Simulation summary

[SevenNet-l3i5 (machine-learned potential)] RuCo5 in Amm2, +3% biaxial strain in the (100) plane: energy relative to the unstrained cell = 23.20 meV/atom, mean in-plane stress, positive in tension = 9.991 GPa
[rVV10] Sn2SeTe3 in P3m1: density = 6.157 g/cm³, mean distance to the nearest neighbour = 3.064 Å, lattice constant a = 4.192 Å, lattice constant c = 24.79 Å, mean distance from the Sn site to its 6 nearest neighbours = 3.081 Å
[PBEsol] tantalum(V) oxide (Ta2O5) in Cmmm, at 5 GPa: longest distance from O to its first shell of neighbours = 2.180 Å, change in volume = -2.063 %
[GW (G₀W₀@LDA)] lithium aluminum chloride (LiAlCl4) in P-4m2: theoretical band gap = 3.6 eV
[PBEsol] SnGeSeTe in Pmm2, -0.75% biaxial strain parallel to (001): theoretical band gap = 0.0 eV
[PBE] ZrMoN2 in R-3m, +2.25% shear strain between [0001] and [11-20]: density of states within about 0.2 eV of the Fermi level = 0.551 states/eV per atom, energy relative to the unstrained cell = 3.369 meV/atom, shear stress = 4.284 GPa
[PBEsol] Ni3Pd3Sn2 in Pmm2: formation energy = -0.3 eV/atom
[PBEsol] CoNi3Cu2Sn6 in P-3m1: volume = 17 Å³/atom
[r2SCAN+rVV10] Al2B4N3As3 in Amm2: mean electron effective mass = 0.60 m_e
[PBE] RhPt2 in P-3m1, +2.25% biaxial strain parallel to (0001): lowest optical phonon at the zone centre (negative if imaginary) = 78.56 cm⁻¹
[rVV10] BN in P63/mmc, +1% biaxial strain in the (0001) plane (remark: without LO-TO splitting): highest zone-center phonon frequency = 1275 cm-1; vs expt.: unstrained BN (hexagonal, AA' stacking, P63/mmc): highest zone-centre phonon = 1366 cm⁻¹ (Raman spectroscopy)
[PBE0@PBE] CsKPdBr4 in Pmmm: theoretical smallest direct gap = 3.434 eV
[optB88-vdW] CoNi6Cu in P4/mmm, -1.6% [001] uniaxial strain: net magnetic moment = 0.6 μB/atom
[HSE06] K4ScTaCl12 in R-3m: theoretical band gap = 2.8 eV
[PBE] magnesium sulphide (MgS) in P63mc: density = 2.024 g/cm³, mean distance to the nearest neighbour = 2.466 Å, lattice constant a = 4.033 Å, lattice constant c = 32.82 Å, mean distance from the Mg site to its 4 nearest neighbours = 2.467 Å; vs expt.: MgS (cubic, Fm-3m): density = 2.68 g/cm³ (298 K)
[PBEsol] Mg2Sb in Fm-3m (remark: without LO-TO splitting): highest zone-center phonon frequency = 187 cm-1